cubic UCo<sub>4</sub>Sn (F-43m, #216), +0.5% axial strain in the [111] direction by TASK => density of states within about 0.2 eV of the Fermi level 1.053 states/eV per atom
InGaAl4N2As4 (C2/m) by PET-OMat-S (machine-learned potential) => volume 15.8 Å³/atom
PuNaCO5 (P63/mmc, hexagonal), +2.4% isotropic strain within the (11-20) plane by GGA-PBEsol => largest spin moment on one atom 2.364 μB, energy relative to the unstrained cell 3.638 meV/atom, mean in-plane stress, positive in tension 1.825 GPa
pyrite-type zinc peroxide by TASK => theoretical smallest direct gap 3.546 eV
orthorhombic Mn<sub>4</sub>GaTl (Cmmm, #65) by r²SCAN (remark: doubtful: a missing or small moment may come from starting with too little spin, or none) => formation energy 0.63 eV/atom
cubic Fr<sub>2</sub>NiF<sub>6</sub> (Fm-3m, #225) by GGA-PBEsol => volume 20.3 Å³/atom
CsCl-type TiRu, +1.5% axial strain in the [111] direction by SCAN => density of states within about 0.2 eV of the Fermi level 0.210 states/eV per atom, mean Fermi velocity 7.603 10⁵ m/s, energy relative to the unstrained cell 2.746 meV/atom, uniaxial stress, positive in tension 3.761 GPa
monoclinic In<sub>2</sub>Al<sub>2</sub>SeS<sub>3</sub> (Cm, #8), Cm atomic arrangement with 40% mixed pairs by LDA => density of states within about 0.4 eV of the Fermi level 0.085 states/eV per atom
In2NbSbO8 (P2) by GGA-PBEsol => formation energy -1.95 eV/atom
monoclinic C<sub>6</sub>H<sub>4</sub>BrNO<sub>3</sub> (P2<sub>1</sub>/c, #14), under an applied pressure of 3 GPa by HSE06+D3 => theoretical smallest direct gap 2.141 eV
ZnS (P63mc), at 2.5 GPa by MACE-MPA-0 (machine-learned potential) => volume 19.6 Å³/atom [expt.: ZnS (8-layer polytype, P63mc) at ambient pressure: volume = 19.71 Å³/atom (diffraction)]
hexagonal lanthanum oxysulfide by r²SCAN (remark: without LO-TO splitting) => highest zone-center phonon 408 cm-1
monoclinic Zr<sub>2</sub>Nb<sub>2</sub>Si<sub>3</sub> (C2/m, #12) by GGA-PBEsol => formation energy -0.53 eV/atom
Sc2Ti2CrAl3 (I-4m2) by r²SCAN => formation energy -0.27 eV/atom
orthorhombic Hf<sub>4</sub>TiTa (Amm2, #38) by LDA => density of states within about 0.2 eV of the Fermi level 1.748 states/eV per atom
orthorhombic Cu<sub>4</sub>AgGa (Cmmm, #65) by MACE-MPA-0 (machine-learned potential) => lowest optical phonon at the zone centre (negative if imaginary) -42.36 cm⁻¹
MgLa2SnO6 (R-3) by r²SCAN => density 6.661 g/cm³, mean distance to the nearest neighbour 2.121 Å, lattice constant a 5.707 Å, lattice constant c 13.71 Å, mean distance from the Sn site to its 6 nearest neighbours 2.056 Å
triclinic C<sub>10</sub>H<sub>6</sub>Cl<sub>2</sub>N<sub>2</sub>O<sub>4</sub> (P-1, #2), -2% (001) biaxial strain by HSE06+D3(BJ) (remark: doubtful: the cell isn't fully relaxed) => theoretical smallest direct gap 2.429 eV, energy relative to the unstrained cell 0.711 meV/atom, mean in-plane stress, positive in tension -0.405 GPa
monoclinic Ge<sub>2</sub>SnSSe<sub>2</sub> (C2, #5), C2 atomic arrangement with 56% mixed pairs by PET-OMAD-S (machine-learned potential) => highest zone-centre vibration of the computed cell 213.0 cm⁻¹, energy relative to the Imm2 order -2.974 meV/atom
triclinic C<sub>6</sub>H<sub>6</sub>In<sub>2</sub>I<sub>2</sub>Se<sub>4</sub> (P-1, #2), under an applied pressure of 1 GPa by r2SCAN+D3(BJ) => theoretical smallest direct gap 2.627 eV
monoclinic LiFeI<sub>4</sub> (P2/m, #10), ferromagnetically ordered by r2SCAN+rVV10 => largest spin moment on one atom 3.791 μB
tetragonal Mn<sub>3</sub>Pt<sub>12</sub>Cu (P4/mmm, #123) by rev-vdW-DF2 (remark: doubtful: it includes the strain energy of another functional's geometry) => formation energy -0.27 eV/atom
MnNF (Pmn21), at 4 GPa by LAK => largest spin moment on one atom 2.594 μB
LiZr4In (Cmmm) by GGA-PBEsol => bulk modulus 73 GPa
orthorhombic IrFeZn<sub>6</sub> (Pmm2, #25) by MACE-MPA-0 (machine-learned potential) (remark: not the ground state; without LO-TO splitting) => highest zone-center phonon 209 cm-1
orthorhombic Cu<sub>10</sub>Au<sub>2</sub>In<sub>3</sub>Bi (Pmmm, #47) by r²SCAN => formation energy 0.08 eV/atom
monoclinic Na<sub>2</sub>YScTe<sub>4</sub> (P2/m, #10) by r2SCAN-L => volume 30.1 Å³/atom
tetragonal SrCrFeP<sub>2</sub> (I-4m2, #119) by MS-PBEl => density of states within about 0.2 eV of the Fermi level 0.474 states/eV per atom, spin polarisation near the Fermi level -8.57 %, largest spin moment on one atom 2.217 μB
CrRh5 (P4/mmm) by PET-OMat-S (machine-learned potential) => bulk modulus 238 GPa
tetragonal Hf<sub>4</sub>Cu<sub>3</sub> (I4/mmm, #139) by SOGGA => density of states within about 0.2 eV of the Fermi level 0.577 states/eV per atom
cubic Li<sub>3</sub>AsSe<sub>4</sub> (P-43m, #215) by GGA-PBEsol => Poisson's ratio (Hill average) 0.353, longitudinal speed of sound in a polycrystal 3.273 km/s, transverse speed of sound in a polycrystal 1.562 km/s, elastic Debye temperature 181.9 K
hexagonal Nb<sub>2</sub>PbC (P6<sub>3</sub>/mmc, #194) by GGA-PBEsol => density of states within about 0.2 eV of the Fermi level 0.417 states/eV per atom